Calculated properties

WZnAl2 (I-4m2) (+2% biaxial strain in the (001) plane, other dimensions held) was studied in PET-OMat-S (machine-learned potential) (remark: without LO-TO splitting), where its highest-frequency Γ mode without LO–TO splitting equals 311 cm^-1.
Mg2CdZnS4 (I-42m) was studied in PET-OMAD-S+D3(BJ) (machine-learned potential), where its lowest zone-center optical phonon frequency (negative if imaginary) equals 71.45 cm^-1, its κl,avg (300 K) equals 7.512 W/m-K, its κph(300 K) perpendicular to the c axis equals 8.200 W/m-K, its lattice thermal conductivity κL along c at room temperature equals 6.136 W/m-K and its average lattice thermal conductivity of the isotopically pure crystal at room temperature equals 7.698 W/m-K.
Within r²SCAN+D3(BJ), YSO (Cmce) is found to have an electron band mass of 0.54 m₀.
Cu2ZnSiSeSTe2 (Cm) was studied in M11, where its computed band gap equals 5.4 eV.
Co2C (Pnnm) (+2.4% uniaxial strain parallel to [100]) was studied in MACE-MPA-0 (machine-learned potential), where its elastic strain energy equals 2.451 meV/atom and its σ (uniaxial, tension positive) equals 3.578 GPa.
Within SCAN, LiSr2PO (P4/mmm) is found to have a formation energy per atom of -1.8 eV atom⁻¹.
BaRh2B2 (I4/mmm) was studied in r2SCAN meta-GGA, where its length of lattice vector a equals 3.911 Å, its unit-cell edge length c equals 11.43 Å, its crystal density equals 6.926 g/cm³ and its average nearest-neighbor distance equals 2.373 Å. Measurements on it find a = 3.915 Å.
CaLu2Ru (P4/mmm) (same cell size and shape as CaY2Ru) was studied in r2SCAN meta-GGA, where its ρph(300 K) in the ab plane equals 12.46 μΩ·cm, its c-axis ρe-ph at room temperature equals 7.218 μΩ·cm, its electron-phonon coupling strength λ equals 0.110 and its conduction-electron mean free path at room temperature equals 22.50 nm.
SrIrNiZn (R3m) was studied in DFT-LDA, where its density of states within about 0.2 eV of the Fermi energy equals 0.566 states/eV per atom and its average Fermi velocity equals 3.568 10⁵ m/s.
Within r2SCAN meta-GGA, MgCd4Hg3Te8 (P3m1) is found to have an electron band mass of 0.05 m₀.
Within DFT-LDA, SnTaNbO6 (Cm) (remark: doubtful) is found to have a hole effective mass mh* harmonically averaged over directions of 2.467 m₀.
Within r2SCAN meta-GGA, Pt2CdGa2 (P-3m1) is found to have a formation energy per atom of -0.5 eV atom⁻¹.